Simulation summary

Mo2GaC MAX phase (P63/mmc), Ag substituting for Mo, with 6.25% silver
functional: DFT (LDA)
electronic density of states near the Fermi level (within about 0.4 eV): 0.559 states/eV per atom

InGa2AlSb4 (P-4m2), neutral Ga vacancy, 32-atom simulation cell
functional: DFT-HSE06
remark: doubtful
net spin magnetic moment per cell: 0.250 μ_B
highest spin moment of any atom: 0.023 μ_B

Rb2FeSe2O6 (R-3m), Ag substituting for Fe, 1/4 substitution
functional: DFT-r2SCAN
a-axis length: 5.626 Å
c: 19.59 Å
mean dopant–neighbour distance over the 6 closest atoms: 2.548 Å
atomic volume change ΔΩ/Ω0: 1.530 %

(1 0 0)-oriented Tl5Br4I surface (C2/m), film thickness 20.3 Å
functional: r2SCAN-L
calculated smallest valence-to-conduction band gap at the same k-point: 2.560 eV

(0 1 0)-oriented HgSnS surface (P21/m), film thickness 11.9 Å
functional: rMS-RPBEl
conduction band minimum below the vacuum level: 4.0 eV

HgZnSSe (R3m), neutral S vacancy, 28-atom supercell, elemental reference states
functional: SevenNet-l3i5 (machine-learned potential)
defect formation enthalpy ΔHf: 1.5 eV

Ir3Co4Ag (P2/m)
functional: DFT-r2SCAN
electronic density of states near the Fermi level (within about 0.4 eV): 0.905 states/eV per atom
spin polarization near EF: -55.27 %
highest spin moment of any atom: 2.147 μ_B

K2Li2SnTe4 (Fmm2), (110) surface, 17.3 Å film
functional: DFT (LDA)
conduction band minimum below the vacuum level: 4.4 eV

(10-11)-oriented LaC8 surface (P6/mmm), film thickness 9.5 Å
functional: DFT (LDA)
work function Φ: 2.3 eV

Pd2Au4InSn7 (P1)
functional: DFT-PBEsol
remark: doubtful: the cell and its end members may not have kept one structure
energy of mixing ΔE_mix (reference states: PdAu2Sn4 and PdAu2In4, both in space group C2/m): 3.872 meV atom⁻¹

PbB4O7 (lead tetraborate) (Pmn21), P substituting for O (site 1 of 4), 1/28 substitution
functional: DFT (LDA)
remark: doubtful: differences from other cells or methods may come from unequal k-meshes, smearings or other settings
highest spin moment of any atom: 0.794 μ_B

MgCd2HgTe4, (11-20)-oriented film, ≈9 Å thick, Te → S substitution at the outermost Te sites
functional: DFT-PBEsol
calculated smallest valence-to-conduction band gap at the same k-point: 0.947 eV

Ta4Nb3 (R-3m)
functional: DFT-PBEsol
E_f: 0.0 eV atom⁻¹

Ca4Pd3Sb8 (P-4m2), Au substituting for Pd (site 2 of 3), 1/6 substitution
functional: DFT (LDA)
remark: doubtful: it includes the strain energy of another functional's geometry
energy of substitution: 0.5 eV

Zr2WMoC4 (P2/m), neutral C vacancy (next to 1 Mo, 2 W and 3 Zr), 32-atom supercell, elemental reference states
functional: DFT-PBEsol
defect formation enthalpy ΔHf: 0.2 eV

tetragonal AGS, B substituting for Ga, with 25% boron
functional: r2SCAN+D4
calculated largest gap near EF: 1.906 eV
calculated gap between the highest occupied and lowest unoccupied levels: 1.906 eV
measured: undoped AgGaS2 (I-42d): band gap 2.7 eV (77 K, photoluminescence excitation)

HfIrGa5 (P4/mmm)
functional: SCAN+rVV10
remark: doubtful: it includes the strain energy of another functional's geometry
E_f: -0.5 eV atom⁻¹

Sc4Ru2PdGa (R-3m), Cu substituting for Ru, 1/8 substitution
functional: DFT-PBEsol
electronic density of states near the Fermi level (within about 0.4 eV): 0.526 states/eV per atom

NiAs-type AlP (P63/mmc)
functional: DFT-r2SCAN
a-axis length: 3.597 Å
c: 5.707 Å

(11-20)-oriented Ta2CN surface (P3m1), film thickness 8.1 Å
functional: DFT-r2SCAN
average distance from each atom to its closest neighbor: 2.008 Å
slab thickness between the outermost nuclei: 6.963 Å
shortest interatomic contact: 1.948 Å

(0 0 1)-oriented Sc5S2 surface (C2/c), film thickness 6.2 Å
functional: r2SCAN+D3(BJ)-ATM
electronic density of states near the Fermi level (within about 0.2 eV): 1.235 states/eV per atom

ScCrO4 (I41/amd)
functional: DFT-HSE06
total magnetic moment per atom: 0.2 μB/atom

(10-10)-oriented Cs2BiF6 surface (P-3m1), film thickness 22.4 Å
functional: HISS
remark: doubtful: the average over energy may be far from the value at the Fermi level itself, and can even change the other way
electronic density of states near the Fermi level (within about 0.2 eV): 0.557 states/eV per atom

Hf4FeGa (P4/mcc), Pb substituting for Ga, 1/4 substitution
functional: MACE-MPA-0 (machine-learned potential)
energy of substitution: 1.2 eV